PBEsol gives NaLiBa2Sb2 [P-62m] a harmonic average of the effective mass of holes over crystal directions of 0.217 m_e.

PBE+U predicts that RbCrW2O8 [P-3m1] has a lattice parameter along the a axis of 5.802 Å and a c of 7.760 Å.

HSE06@PBE gives Na4Ag4SeSTe2 [I4mm] ((001) plane strained biaxially by +2.4%) a theoretical minimum direct energy gap of 0.950 eV.

r2SCAN gives Pb3SnO [Pm-3m] (remark: doubtful) a density of states within about 0.2 eV of the Fermi energy of 0.196 states/eV per atom.

r2SCAN predicts that PtAl3 [R-3m] has a density of states within about 0.2 eV of the Fermi energy of 0.260 states/eV per atom and an average Fermi velocity of 7.703 10⁵ m/s.

PET-OMAD-S (machine-learned potential) predicts that Sb2WSe6 [Aea2] has a cell volume per atom of 26.2 Å3/atom.

PBE+U predicts that Pb2Fe3O5 [P2/m] has a cell volume per atom of 15.0 Å3/atom.

PBE predicts that Na3LiS4 [P-6m2] (-1% uniaxial strain along [0001]) has a theoretical minimum direct energy gap of 1.132 eV.

r2SCAN gives HfTiRu2O8 [P2/m] (uniaxially strained by -1.2% along [100]) (remark: doubtful: the average over energy may be far from the value at the Fermi level itself, and can even change the other way) a density of states within about 0.4 eV of the Fermi energy of 0.625 states/eV per atom.

PET-MAD-S 1.6 (machine-learned potential) gives Zn2SnSiO6 [R3] (ε_biax = +3% in the (11-20) plane, all other strains zero) an E(ε) − E(0) of 26.14 meV per atom and a mean in-plane normal stress in the tension-positive convention of 13.21 GPa.

PBEsol gives PtNi3 [C2/m] a total magnetic moment per atom of 0.59 μB/atom. When Ni0.75Pt0.25 (alloy) is measured, the saturation moment per atom is 0.44 μB.

r2SCAN gives Si5CGe4 [R3m] a lattice parameter along the a axis of 3.775 Å, a c of 46.55 Å, a mass density of 3.841 g/cm3, a mean nearest-neighbor separation of 2.267 Å, a shortest C nearest-neighbour distance of 2.016 Å and a distance from carbon to the furthest atom in its first coordination sphere of 2.246 Å.

PET-MAD-S 1.6 (machine-learned potential) gives Al6N5P [P3m1] ((0001) plane strained biaxially by -1%) a cell volume per atom of 11.5 Å3/atom.

PBE gives CaCdCo4O8 [F-43m] (at 10 GPa) an average electron effective mass of 0.90 m_e.

PBE+D3(BJ) predicts that Li2H2PCl [Amm2] has a heat of formation of -0.68 eV atom⁻¹.

optB88-vdW predicts that 1T-niobium diselenide ((0001) plane strained biaxially by -3%) has a density of states within about 0.2 eV of the Fermi energy of 0.558 states/eV per atom, an average Fermi velocity of 5.037 10⁵ m/s, an E(ε) − E(0) of 20.18 meV per atom and a mean in-plane normal stress in the tension-positive convention of -5.092 GPa.

r2SCAN gives zirconium silicate (ZrSiO4) [I41/amd] ((100) plane strained biaxially by +1.5%) a cell volume per atom of 11.2 Å3/atom. Experiment gives unstrained ZrSiO4 (I41/amd) a volume of 10.90 Å³/atom (diffraction).

PBE predicts that BaSrHf2O6 [P4/mmm] (remark: doubtful) has a harmonic average of the effective mass of holes over crystal directions of 1.204 m_e.

LDA predicts that InGaAl2O6 [Cm] ((001) plane strained biaxially by +0.5%) has a harmonic average of the effective mass of holes over crystal directions of 0.996 m_e, an E(ε) − E(0) of 0.153 meV per atom and a mean in-plane normal stress in the tension-positive convention of 0.798 GPa.

GW (G0W0@PBEsol) gives In2GaAlO6 [P-6m2] (under 8 GPa pressure) a theoretical minimum direct energy gap of 4.498 eV.

PBE gives Si3Ge2C3 [Cmm2] (+1.5% biaxial strain in the (001) plane) an E(ε) − E(0) of 5.056 meV per atom and a mean in-plane normal stress in the tension-positive convention of 3.987 GPa.

PBE predicts that GaAl2B2N5 [R3m] (uniaxially strained by -3.6% along [0001], zero transverse strain) has a lowest optical-branch frequency at the BZ center (negative for an imaginary mode) of 109.8 cm⁻¹, a direction-averaged optical dielectric constant of 4.945, a direction-averaged n(0) of 2.224 and an extraordinary minus ordinary refractive index of -0.075.

PBEsol gives sodium borohydride (NaBH4) [Cmcm] a heat of formation of -0.31 eV atom⁻¹. Experimentally, NaBH4 (Fm-3m) has a formation enthalpy of -183 kJ/mol (298 K).

r²SCAN+D3(BJ) predicts that WMo2VTe8 [Pm] has a heat of formation of -0.26 eV atom⁻¹.